DFT results

PuPt2Si2 in P4/nmm (under biaxial strain of +1.5% in the (001) plane, other dimensions fixed) was studied in vdW-DF2 (remark: not the ground state), where its net magnetic moment μ equals 1.1 μB/atom. TaMo15 in Pm-3m was studied in WC, where its calculated Eg equals 0.0 eV. MgNbCu2 in Fm-3m was studied in HISS, where its calculated Eg equals 0.0 eV. MoVTe4 in P-3m1 (biaxial ε∥ = +2%, (0001) plane) was studied in LDA, where its net magnetic moment μ equals 0.1 μB/atom. Within LDA+U, Cu2GaScO4 in P-3m1 is found to have an effective mass of electrons of 0.45 m0. Within HSE, Mg2La2Sb2C in I4/mmm is found to have an E_form of -0.8 eV/atom. Within r²SCAN, Sr4ZnO5 in I4 is found to have an E_form of -2.6 eV/atom. Within MVS, AgFeSnSe4 in Imma is found to have a net magnetic moment μ of 0.4 μB/atom. L12 VCo3 (biaxial ε∥ = +1.6%, (001) plane) was studied in GGA-PBEsol, where its average volume per atom equals 11 Å³/atom. Experimentally, unstrained VCo3 (P6/mmm) has a volume of 11.21 Å³/atom (diffraction). Rb2GeBr2I2 in I4/mmm (biaxial ε∥ = -1%, (001) plane) was studied in LAK, where its hole effective mass (harmonic mean over directions) equals 0.180 m0, its total energy per atom referenced to zero strain equals 1.152 meV/atom and its average of the two in-plane principal stresses (tension taken as positive) equals -0.452 GPa. Within r²SCAN, UNi4Al in F-43m (biaxial ε∥ = +3%, (001) plane) is found to have a calculated Eg of 0.0 eV. CdGd3O in R-3m was studied in GGA-PBEsol, where its average volume per atom equals 22 Å³/atom. Mg2Ge2BiSb3 in C2 was studied in HSE, where its calculated minimum direct band gap equals 0.604 eV. KRuO3 in P21/c (+1% biaxial strain in the (001) plane, other dimensions held) was studied in r²SCAN (remark: doubtful: two programs disagree under PBEsol), where its maximum local spin moment equals 0.491 μ_B and its total energy per atom referenced to zero strain equals 0.733 meV/atom. Cs2CdTe2 in Ibam was studied in GGA-PBEsol, where its calculated Eg equals 2.0 eV. Zr2Hf2PtSe10 in P3m1 ([11-20] axis strained uniaxially by -0.75%) was studied in HSE, where its calculated minimum direct band gap equals 1.499 eV.